Computed values

- Al4PN3 [P-43m]: MACE-MPA-0 (machine-learned potential) formation energy -0.98 eV per atom
- PbF2 [Fm-3m], +1.2% biaxial strain in the (001) plane: HSE06@PBE calculated energy band gap 5.68 eV [experiment: unstrained PbF2 (cubic, Fm-3m): band gap = 5.0 eV]
- Zn3WN4 [Pmn21], -3.6% biaxial strain in the (100) plane: DFT (PBEsol) (remark: doubtful) effective mass of electrons 1.38 m_e
- HfZr2TiO8 [Pm], +3% biaxial strain in the (001) plane: HSE03 calculated Eg^dir 4.780 eV
- rhodium silicide (RhSi) [P2_1/c]: DFT (PBE) atomic volume 13.6 Å3/atom [experiment: volume = 13.04 Å³/atom (diffraction)]
- InGaSb2 [P3m1]: DFT (PBEsol) (remark: without LO-TO splitting) ω_max(Γ) 205 cm-1
- MoSeTe [P-6m2]: PBE+D3(BJ) (remark: without LO-TO splitting) ω_max(Γ) 337 cm-1
- Hf4Ta2CN5 [P-3m1]: DFT (PBE) calculated energy band gap 0.00 eV
- AlB3N3As [P3m1]: PBE+D3(BJ) electronic density of states near the Fermi level (within about 0.2 eV) 0.195 states/eV per atom
- 14H-silicon carbide, biaxially strained by +0.5% in the (10-10) plane: GFN1-xTB (tight binding) (remark: doubtful) effective mass of electrons 0.63 m_e [experiment: unstrained SiC (phase not stated): electron mass = 0.6 m_e (mean value)]
- VWSi2 [Pmmm]: DFT-LDA electronic density of states near the Fermi level (within about 0.2 eV) 0.659 states/eV per atom, average Fermi velocity 5.205 10⁵ m/s, Voigt–Reuss–Hill shear modulus 95.65 GPa, E_Hill 250.4 GPa, polycrystalline Poisson's ratio ν (Hill average) 0.309, polycrystalline longitudinal sound velocity 6.154 km/s
- MoAl2 [Fm-3m]: DFT-LDA (remark: doubtful; without LO-TO splitting) ω_max(Γ) 280 cm-1
- Mn2STe [P-6m2]: PBE+D2 net magnetic moment μ 0.00 μB per atom
- CSiO4 [Cmmm]: SevenNet-l3i5 (machine-learned potential) formation energy -1.22 eV per atom
- NbSiC2 [P3m1]: PET-OMat-S (machine-learned potential) Voigt–Reuss–Hill shear modulus 62.22 GPa, E_Hill 168.0 GPa, second-order elastic constant C11 318.8 GPa, second-order elastic constant C12 100.6 GPa, second-order elastic constant C13 117.1 GPa, second-order elastic constant C33 383.6 GPa
- InBNSb [Cm]: PBE+D3(BJ) lattice constant a 4.433 angstrom, lattice parameter b 5.804 angstrom, c lattice constant 5.996 angstrom, density 5.972 g cm⁻³, nearest-neighbor distance averaged over all atoms 1.791 angstrom, cell angle beta (conventional cell) 109.6 °
- CdSnO3 [R32]: r²SCAN+rVV10 (remark: doubtful) direction-averaged hole mass mh (harmonic mean) 1.649 m_e
- W4S3Se5 [P3m1]: PBE+D3(BJ) density 8.988 g cm⁻³, nearest-neighbor distance averaged over all atoms 2.482 angstrom, lattice constant a 3.229 angstrom, c lattice constant 25.09 angstrom, average of the 6 shortest interatomic distances from the W site 2.487 angstrom
- Ga2AlN3 [Cm], -1.5% [100] uniaxial strain: HSE06@PBE calculated Eg^dir 3.914 eV [experiment: Ga2AlN3 (alloy, P63mc): band gap = 4.09 eV (film, photoluminescence peak)]
- beta-Nb2N [P-31m]: DFT-LDA atomic volume 13.0 Å3/atom
- PtNi3GeSi3 [Pm], -3% uniaxial strain along [001]: SevenNet-l3i5 (machine-learned potential) atomic volume 13.2 Å3/atom
- WMoS4 [P-3m1]: rev-vdW-DF2 formation energy -1.00 eV per atom
- InGa3Al2P6 [Cm], biaxially strained by +1.6% in the (100) plane: DFT (PBE) effective mass of electrons 0.13 m_e
- GeSi4C5 [I-4m2], +2.4% [110] uniaxial strain: r²SCAN+D3(BJ) (remark: doubtful) direction-averaged hole mass mh (harmonic mean) 0.448 m_e